Computed values

formula  space group  system  measured  method  mean atomic volume [Å³/atom]
CdI2  R-3m, #166  -  CdI2 (P3m1): volume = 35.47 Å³/atom (diffraction)  PBE+D3(BJ)  35.6
LuIn3  Pm-3m, #221  -  volume = 23.59 Å³/atom (diffraction)  DFT (PBEsol)  23.2
Al3P2As  I-4m2, #119  -  -  PET-OMat-S (machine-learned potential)  21.7
BeZnSeTe  P3m1, #156  (0001) biaxial strain, ε = -0.75%  -  PET-MAD-S 1.6 (machine-learned potential)  22.5
rock-salt TlCl  Fm-3m, #225  -  TlCl (Pm-3m): volume = 29.68 Å³/atom (diffraction)  DFT (PBEsol)  31.6
InAlSi  F-43m, #216  -  -  PET-OMat-S (machine-learned potential)  22.8
TaNbMo2  P4/mmm, #123  -  -  DFT (PBEsol)  16.3
HfO2  P3221, #154  -  HfO2 (P21/c): volume = 11.53 Å³/atom (diffraction)  PET-OMat-S (machine-learned potential)  24.9
ZB InP  -  -  volume = 25.03 Å³/atom (diffraction)  DFT (PBE)  26.3
α-Ge  -  -  volume = 22.63 Å³/atom (298 K, diffraction)  GFN1-xTB (tight binding)  24.4
zinc-blende BP  -  uniaxial strain ∥ [111]: +1.2%  unstrained BP (F-43m): volume = 11.68 Å³/atom (diffraction)  GFN1-xTB (tight binding)  12.1
CdZnS2  R3m  -  -  DFT (PBEsol)  21.9